According to r2SCAN+rVV10, CaH₂Te₂ [P-3m1] has a bulk modulus B of 14 GPa.

At the DFT-PBEsol level, lithium hexafluoroplumbate [P-31m] shows a formation energy per atom of -2.44 eV per atom.

According to hybrid DFT (HSE06), wilkmanite (Ni3Se4) [C2/m] has a calculated bandgap energy of 0.00 eV. When it is measured, the band gap is 0 eV (metallic, no gap).

At the LDA (VWN) level, Cd₂Au [Immm] shows an average DOS within approximately ±0.2 eV of the Fermi level of 0.294 states/eV per atom and an average vF of 12.58 10⁵ m/s.

At the hybrid DFT (HSE06) level, AlInIr₆ [P4/mmm] shows an average DOS within approximately ±0.2 eV of the Fermi level of 0.718 states/eV per atom.

According to DFT (r2SCAN), nickel trialuminide [Pmmm] ((010) plane strained biaxially by -1.6%) has a lattice constant a of 2.721 Å, a cell length b of 3.677 Å, a c-axis lattice parameter of 5.394 Å, a crystallographic density Dx of 4.297 g/cm3, an average nearest-neighbor distance of 2.596 Å and a distance from nickel to the closest atom in its first coordination shell of 2.615 Å. When unstrained NiAl3 (ε, Pnma) is measured, the density is 3.95 g/cm³.

According to r2SCAN+rVV10, MgY2SiO6 [R-3] has an electron effective mass of 1.20 m0.

At the DFT-PBEsol level, spinel nickel germanate (uniaxial [110] strain of +1.5%) shows a net magnetic moment μ of 0.57 μ_B/atom.

At the MACE-MPA-0 (machine-learned potential) level, SrNaSb [P6₃/mmc] shows a wavenumber of the lowest-lying optical phonon at the Brillouin zone centre (negative if imaginary) of 52.20 cm-1.

According to r2SCAN50+SOC, CuAgSbO3 [Pc] (at 5 GPa) has a calculated bandgap energy of 5.55 eV.

At the DFT-PBEsol level, ZnCd₂Mg₃Se₆ [P3m1] (in the Mg₃Cd₂ZnS₆ lattice) shows an average nearest-neighbor distance of 2.440 Å and an avg. NN distance at the Se site (4 neighbors) of 2.456 Å.

At the DFT-PBEsol level, Ni₁₂Pt₂MoCr [Cmmm] (applied [001]–[010] shear of +3%) shows an average DOS within approximately ±0.4 eV of the Fermi level of 1.419 states/eV per atom, a spin polarization near the Fermi level of 14.57 %, a largest on-site spin moment of 1.551 Bohr magnetons, a strain energy of 1.951 meV atom⁻¹ and a shear stress component of 1.836 GPa.

At the vdW-DF2 level, Al₅IrPdSr [Imm2] shows an average DOS within approximately ±0.2 eV of the Fermi level of 0.400 states/eV per atom.

At the r2SCAN+D3(BJ)-ATM level, wurtzite mercury selenide shows a volume of 29.2 Å³ per atom. In the lab, HgSe (F-43m) shows a volume of 28.07 Å³/atom (diffraction).

According to LDA (VWN), NiCoFe [Pnma] has a net magnetic moment μ of 1.50 μ_B/atom. In the lab, Fe0.333Co0.333Ni0.333 (alloy, Fm-3m) shows a saturation moment per atom of 1.702 μB (5 K, SQUID magnetometry).

At the DFT (r2SCAN) level, KLi2AcBi2 [P-3m1] shows a crystallographic density Dx of 6.044 g/cm3, an average nearest-neighbor distance of 3.085 Å, a lattice constant a of 4.907 Å, a c-axis lattice parameter of 9.195 Å and an avg. NN distance at the K site (12 neighbors) of 3.709 Å.